Within vdW-DF-cx, NbRu₂In (space group #225) is found to have a volume of 16 Å³ per atom. Within HISS, CoPtNi₂Si₄ (space group #107) (biaxially strained by +1.2% in the (001) plane) is found to have a volume of 12 Å³ per atom. In experiments on unstrained KAlO2 (Pbca), the volume is 14.35 Å³/atom (300 K, diffraction). Within MACE-MPA-0+D3(BJ) (machine-learned potential), orthorhombic KAlO₂ (biaxially strained by +0.8% in the (001) plane) is found to have a volume of 15 Å³ per atom. Experimentally, C14H24N2NiO15P4 (C2/c) at ambient pressure has a volume of 9.56 Å³/atom (293 K, diffraction). C₁₄H₂₄N₂NiO₁₅P₄ (space group #15) (external pressure of 4 GPa) was studied in rVV10, where its volume equals 8 Å³ per atom. ZrMo₂SnSe₈ (space group #10) (external pressure of 4 GPa) was studied in rev-vdW-DF2, where its volume equals 21 Å³ per atom. Rh3Ni7 (space group C2/m) (-1% biaxial strain in the (100) plane) was studied in GGA-PBEsol, where its volume equals 11 Å³ per atom. Within GGA-PBEsol, BaIr₂Tl₅ (space group #71) (external pressure of 4.5 GPa) is found to have a volume of 24 Å³ per atom. Within GGA-PBEsol, Co₄AgIr (space group #123) is found to have a volume of 12 Å³ per atom. Within GGA-PBEsol, half-Heusler YNiBi (biaxially strained by +2% in the (001) plane) is found to have a volume of 22 Å³ per atom. Within DFT-LDA, Cd5ZnS4Te2 (space group P3m1) is found to have a volume of 26 Å³ per atom. As measured, SiO2 (P3121) at ambient pressure has a volume of 12.58 Å³/atom (diffraction). Within GGA-PBEsol, SiO2 (space group I-42d) (at 6 GPa) is found to have a volume of 12 Å³ per atom. Within r2SCAN meta-GGA, CdMg₃Se₂Te₂ (space group #160) is found to have a volume of 30 Å³ per atom. Within r²SCAN+rVV10, WAlCu (space group #107) is found to have a volume of 14 Å³ per atom. ZnCrF6 (space group R-3) was studied in HSE06 hybrid DFT, where its volume equals 13 Å³ per atom. Within r2SCAN meta-GGA, TaW₂Al₅ (space group #123) is found to have a volume of 15 Å³ per atom. Within GGA-PBEsol, Be₃Hg₂S₃Te₂ (space group #119) is found to have a volume of 21 Å³ per atom. Ca₄P₂BrCl (space group #82) was studied in GGA-PBEsol, where its volume equals 33 Å³ per atom. C2N4O4Se3 (space group C2/c) was studied in HSE06+D3, where its volume equals 17 Å³ per atom. SrAu₂Ga₂ (space group #70) was studied in GGA-PBEsol, where its volume equals 22 Å³ per atom. TaAl₅ (space group #155) was studied in HSE06 hybrid DFT, where its volume equals 16 Å³ per atom. Ru₂Ni₃Al₃Si₂ (space group #38) (biaxially strained by +3% in the (001) plane) was studied in HSE06 hybrid DFT, where its volume equals 12 Å³ per atom. Within r2SCAN meta-GGA, AlTi₂NbN₄ (space group #160) is found to have a volume of 10 Å³ per atom. BaAl2HfO6 (space group P4/mmm) was studied in GGA-PBEsol, where its volume equals 10 Å³ per atom. Within PET-OMat-S (machine-learned potential), Y₃AlN (space group #221) is found to have a volume of 22 Å³ per atom.